Ni6BPb2 in #189 by MACE-MPA-0 (machine-learned potential) → formation energy per atom 0.06 eV atom⁻¹
SnZrSi2O8 in #6 by SevenNet-l3i5 (machine-learned potential) → formation energy per atom -2.48 eV atom⁻¹
Ta3Sn3C4Ge2 in #156 by DFT (LDA) (remark: doubtful: it includes the strain energy of another functional's geometry) → formation energy per atom 0.55 eV atom⁻¹
Hf4Hg3SnO12 in #204 by DFT-PBE (remark: doubtful: it includes the strain energy of another functional's geometry) → formation energy per atom -2.22 eV atom⁻¹
Ca3AsBiO7 in #107 by DFT-r2SCAN (remark: doubtful: it includes the strain energy of another functional's geometry) → formation energy per atom -2.05 eV atom⁻¹
Ni2Ge in #194 by revPBE (remark: doubtful: it includes the strain energy of another functional's geometry) → formation energy per atom -0.20 eV atom⁻¹; vs measured: Ni2Ge (Pnma): formation enthalpy = -111 kJ/mol
Al2LuYO6 in #146 by SCAN (remark: doubtful: it includes the strain energy of another functional's geometry) → formation energy per atom -3.67 eV atom⁻¹
Zn2PH in P-6m2 by DFT-PBEsol → formation energy per atom 0.14 eV atom⁻¹
cubic RuCaO3 in #221 by DFT-PBE → formation energy per atom -1.67 eV atom⁻¹
HfSnS4 in P2/m by PET-MAD-S 1.6+D3(BJ) (machine-learned potential) → formation energy per atom -1.21 eV atom⁻¹
EuSiCO in #156 by DFT-PBEsol → formation energy per atom -0.35 eV atom⁻¹
ZrSn2Te4Se2, isolated sheet by DFT (LDA) (remark: doubtful: it includes the strain energy of another functional's geometry) → formation energy per atom -0.33 eV atom⁻¹
ordered NaMg0.5Hg0.5 in #194 by r2SCAN+SOC → formation energy per atom -0.16 eV atom⁻¹
Ta2NaLiO6 in #146 by SevenNet-0+D3(BJ) (machine-learned potential) → formation energy per atom -2.75 eV atom⁻¹
B6As in #166 by PET-MAD-S 1.6+D3(BJ) (machine-learned potential) → formation energy per atom -0.21 eV atom⁻¹
NiCu in Cmmm by rev-vdW-DF2 (remark: doubtful: it includes the strain energy of another functional's geometry) → formation energy per atom 0.06 eV atom⁻¹
Sn2ZrSe6 in #12 by LAK (remark: doubtful: it includes the strain energy of another functional's geometry) → formation energy per atom -0.67 eV atom⁻¹
ordered EuS0.5Te0.5 in #123 by MACE-MPA-0 (machine-learned potential) → formation energy per atom -1.81 eV atom⁻¹
FeMnO3 in #161 by DFT-PBEsol (remark: not the ground state) → formation energy per atom -1.45 eV atom⁻¹
RhO2 in Fm-3m by DFT-PBEsol (remark: doubtful) → formation energy per atom -0.65 eV atom⁻¹; vs measured: RhO2 (P42/mnm): formation enthalpy = -245 kJ/mol (extrapolated from measurements at 850 to 1,050 K, at 298 K, from a solid-state electrochemical cell's emf)
HgGeO3 in #12 by DFT-PBEsol → formation energy per atom -1.09 eV atom⁻¹
ZnSe2O5 in #15 by DFT-PBEsol → formation energy per atom -1.01 eV atom⁻¹; vs measured: ZnSe2O5 (Pbcn): formation enthalpy = -888.3 kJ/mol (single crystal, 298.15 K, solution calorimetry)
Ge2SbScSe5 in #156 by vdW-DF-C09 → formation energy per atom -0.71 eV atom⁻¹
ZnSrNF in #129 by DFT-PBEsol → formation energy per atom -1.61 eV atom⁻¹
Ag3Pb3AsP2 in #174 by DFT-PBEsol → formation energy per atom 0.08 eV atom⁻¹
AlGa2P3 in #8, Cm-ordered, unlike-pair fraction 44% by PET-OMAD-S (machine-learned potential) → formation energy per atom -0.46 eV atom⁻¹
ordered Hf0.25Zr0.75N in #12 by DFT-r2SCAN → formation energy per atom -2.00 eV atom⁻¹
ordered AlSb0.25As0.75 in #38 by DFT-PBEsol → formation energy per atom -0.33 eV atom⁻¹
PdNiPt2Ge2Si2 in #6 by DFT-PBEsol → formation energy per atom -0.56 eV atom⁻¹
In3AgAu in #5 by MACE-MPA-0 (machine-learned potential) → formation energy per atom -0.07 eV atom⁻¹
Mo2GeSi3 in Aem2 by SCAN (remark: doubtful: it includes the strain energy of another functional's geometry) → formation energy per atom -0.37 eV atom⁻¹
InSc2N3 in #164 by DFT-PBEsol → formation energy per atom -1.29 eV atom⁻¹